Simulation summary

PBEsol+DMFT at 600 K with a fixed double counting, paramagnetic gives CaMnGe (P4/nmm) an energy gap from paramagnetic DMFT of 0.0 eV, a largest DMFT instantaneous on-site magnetic moment (z component) of 3.67 μB and a DMFT long-time local moment along one axis in the paramagnetic state, maximum over sites of 3.50 μB.
r2SCAN meta-GGA gives Ti10OsSb5 (100) (I422) a work function of 4.07 eV.
DD-RSH-CAM with spin-orbit coupling gives Rb4HgS3 (Cc) a calculated smallest vertical gap relative to the band gap E_g, both from DD-RSH-CAM of 0.00 eV.
r2SCAN meta-GGA predicts that Th2SnN2 (I4/mmm) has a calculated VBM–CBM gap of 0.00 eV.
derived from the RPA on the volume (on r²SCAN's orbitals) predicts that SrSiN2 (P21/c) has a ρ_RPA of 4.362 g/cc.
As measured, Na6(SO4)2ClF (Fm-3m) has a volume of 14.19 Å³/atom (diffraction). r2SCAN meta-GGA gives sulfohalite (Na6(SO4)2ClF) a volume of 14.0 Å³/atom.
r²SCAN+rVV10 gives Be4Te3Se (P-4m2) a shear modulus of 46 GPa and an elastic modulus (E) of 111 GPa.
r2SCAN meta-GGA predicts that Ba3Ti2O7 (Fmm2) has a volume of 14.4 Å³/atom.
r2SCAN meta-GGA predicts that Cs2Ca2TeO6 (R-3) has a ΔE_f of -2.16 eV per atom.
DFT (PBEsol) predicts that Mo2GaC MAX phase has a shear modulus of 105 GPa and an elastic modulus (E) of 269 GPa.
r2SCAN meta-GGA predicts that ZrSnTe4 (Cmc21) has a crystal density of 5.92 g/cc, an E_compound − E_competing phases of -5 meV/atom and a cohesion energy of 3.64 eV per atom.
r2SCAN meta-GGA predicts that Fe5Co6Al (Immm) has a ΔE_f of -0.28 eV per atom.
HSE06 hybrid DFT predicts that K2RuO4 (Pnma) has a HSE06 band gap reduction on ferromagnetic spin alignment of 0.21 eV and an E_g (HSE06, FM) of 2.42 eV.
r2SCAN meta-GGA gives Sc5Sb3S (P63/mcm) a volume of 21.3 Å³/atom.
r²SCAN+D4 predicts that PtC8S4F12 (10-1) (P21/c) has a γ_surf of 0.09 J/m².
derived from r²SCAN and from AFQMC on cohesion (with the RPA's size correction) predicts that AlSiCN (Pmn21) has an AFQMC cohesive energy density of 0.5883 eV/Å³.
r2SCAN meta-GGA predicts that Li2PbSiO4 (I-42m) has a bulk modulus of 98 GPa.
the RPA on formation and cohesion (on r²SCAN's orbitals) predicts that MnNiSi2 (P21/m) has a cohesive energy E_coh from ACFDT-RPA of 4.17 eV per atom.
HSE06 hybrid DFT gives ilmenite-type ZnMnO3 a maximum local moment m_max of 2.62 μB and a magnetic polarization J of 0.72 T.
r²SCAN+rVV10 predicts that BaIr2In3 (20-21) (P6/mmm) has a work function of 3.38 eV.
Experimentally, TaGe2 (P6222) has a density of 11.392 g/cm³ (CrSi2 type, X-ray density). r2SCAN meta-GGA gives TaGe2 (P6222) a crystal density of 11.26 g/cc, an E_compound − E_competing phases of 26 meV/atom, a cohesion energy of 5.44 eV per atom and a density of states at the Fermi energy of 0.39 per eV per atom.
r2SCAN meta-GGA gives Mn2Ni5Ge (P4/mmm) a bulk modulus of 176 GPa.
r2SCAN meta-GGA gives Sr2PtH6 (Cmce) a crystal density of 5.75 g/cc, an E_compound − E_competing phases of -30 meV/atom and a cohesion energy of 3.26 eV per atom.
r2SCAN meta-GGA predicts that SrCaSn (Pnma) has a bulk modulus of 32 GPa.